crystal & symmetry & system & measured & functional & remark & result \\
\hline
AgInSn & P3m1, No. 156 & - & - & SevenNet-l3i5 (machine-learned potential) & - & bulk elastic modulus 50 GPa \\
YGa$_2$AlN$_4$ & Pm, No. 6 & - & - & LDA & doubtful: it includes the strain energy of another functional's geometry & E$_{form}$ -1.34 eV atom⁻¹ \\
CaHoPd$_2$ & Fm$\bar{3}$m, No. 225 & biaxial ε$_∥$ = +1.5%, (001) plane & - & PBEsol & not the ground state & V/N 21.0 Å^3/atom \\
ordered NiGe$_{0.5}$Si$_{0.5}$ & Pmc2$_1$, No. 26 & biaxial ε$_∥$ = +3%, (001) plane & - & LDA & - & V/N 12.6 Å^3/atom \\
Cs2NaYCl6 & Fm-3m & - & volume 30.97 Å³/atom (diffraction) & PBEsol & - & V/N 30.3 Å^3/atom \\
InN & F$\bar{4}$3m, No. 216 & - & InN (P63mc): volume 15.39 Å³/atom (diffraction) & LDA & - & V/N 15.1 Å^3/atom \\
Ba2SbTaO6 & R-3 & - & - & PBE & - & m$_e$* 0.48 mₑ \\
Ca$_3$WO$_6$ & R$\bar{3}$, No. 148 & biaxial ε$_∥$ = +1%, (0001) plane & - & CHGNet 0.3.0 (machine-learned potential) & - & energy relative to the unstrained structure 1.105 meV atom⁻¹; average in-plane stress (tensile positive) 1.231 GPa \\